tetragonal calcium lanthanum telluride CaLa2Te4 in I-42d, No. 122 was studied in r2SCAN+rVV10, where its cell volume per atom equals 32.0 Å^3/atom.
MnNi4 in I4/m was studied in r2SCAN, where its cell volume per atom equals 11.1 Å^3/atom.
tetragonal Ba2O(SO4) in I4/mcm, No. 140 was studied in r2SCAN, where its cell volume per atom equals 18.8 Å^3/atom.
Ruddlesden-Popper Ba2SnO4 in I4/mmm, No. 139 was studied in r2SCAN+rVV10, where its cell volume per atom equals 16.2 Å^3/atom. As measured, it has a volume of 16.17 Å³/atom (diffraction).
Ti2V2O7 in C2/m was studied in r2SCAN+U, where its cell volume per atom equals 12.1 Å^3/atom.
CdAsP in I212121 was studied in r2SCAN, where its cell volume per atom equals 23.8 Å^3/atom.
triclinic Er2Cu(SeO4)2(TeO3)2 in P-1, No. 2 was studied in r2SCAN+U, where its cell volume per atom equals 13.7 Å^3/atom.
Within HSE06, CaFeSi2O6 in C2/c is found to have a cell volume per atom of 11.4 Å^3/atom. Experimentally, it has a volume of 11.27 Å³/atom (297 K, diffraction).
Within r2SCAN, Ta4Ni2C in Fd-3m is found to have a cell volume per atom of 14.0 Å^3/atom.
Within r2SCAN, Ni3Cu2Ga in P4/mmm is found to have a cell volume per atom of 11.2 Å^3/atom.
triclinic Na4SiO4 in P-1, No. 2 was studied in r2SCAN, where its cell volume per atom equals 12.6 Å^3/atom. Experiment gives it a volume of 12.71 Å³/atom (diffraction).
rhombohedral titanium molybdenum carbide Ti4MoC5 in R-3m, No. 166 was studied in r2SCAN, where its cell volume per atom equals 10.2 Å^3/atom.
monoclinic strontium neodymium manganese oxide Sr2NdMn3O9 in C2/c, No. 15 was studied in r2SCAN, where its cell volume per atom equals 11.2 Å^3/atom.
Within r2SCAN, cubic copper selenide CuSe2 in Pa-3, No. 205 is found to have a cell volume per atom of 19.2 Å^3/atom. Experiment gives CuSe2 (Pnnm) a volume of 20.40 Å³/atom (diffraction).
monoclinic titanium vanadium carbide TiV5C6 in C2/m, No. 12 was studied in r2SCAN, where its cell volume per atom equals 9.1 Å^3/atom.
triclinic iron titanium oxide Fe11Ti5O24 in P1, No. 1 was studied in r2SCAN+U, where its cell volume per atom equals 10.4 Å^3/atom.
Mn5Ge3 in P63/mcm was studied in r2SCAN, where its cell volume per atom equals 14.1 Å^3/atom.
Within r2SCAN, Ti3Zn2Ga in P4/mmm is found to have a cell volume per atom of 15.4 Å^3/atom.
double perovskite Ba2ZnMoO6 was studied in r2SCAN, where its cell volume per atom equals 13.3 Å^3/atom.
Sr2CuFeSn2O6 in Pnc2 was studied in r2SCAN+U, where its cell volume per atom equals 15.2 Å^3/atom.
Within r2SCAN, monoclinic calcium aluminum oxide Ca3Al2O6 in C2/m, No. 12 is found to have a cell volume per atom of 15.1 Å^3/atom. Experiment gives Ca3Al2O6 (Pm-3m) a volume of 13.43 Å³/atom (diffraction).
Within r2SCAN, orthorhombic Ti3GeN in Cmcm, No. 63 is found to have a cell volume per atom of 13.4 Å^3/atom.
Within r2SCAN, defect chalcopyrite CdGa2Te4 in I-4, No. 82 is found to have a cell volume per atom of 32.8 Å^3/atom. When CdGa2Te4 (I-4) is measured, the volume is 31.32 Å³/atom (diffraction).
Within r2SCAN, orthorhombic strontium nickel oxide Sr3Ni2O5 in Cmcm, No. 63 (nonmagnetic calculation) is found to have a cell volume per atom of 13.9 Å^3/atom.